First-principles data

compound	space group	system	measured	method	result
2H-elemental silicon	-	+1.5% shear deformation between [11-20] and [0001]	unstrained Si (4-layer polytype, P63/mmc): band gap = 1.2 eV (optical transmission)	DFT (PBEsol)	calculated band gap 0.28 eV
Bi2S4Sb	Imma, orthorhombic	-	-	PET-OMat-S (machine-learned potential)	energy of formation -0.21 eV per atom
Co2NiAgAl4	Pmm2	-	-	DFT (PBEsol)	net moment 0.00 μB per atom
CoSi2V5	P-4m2, tetragonal	+2.4% [110] uniaxial strain	-	DFT-LDA	density of states within about 0.2 eV of the Fermi level 0.782 states/eV per atom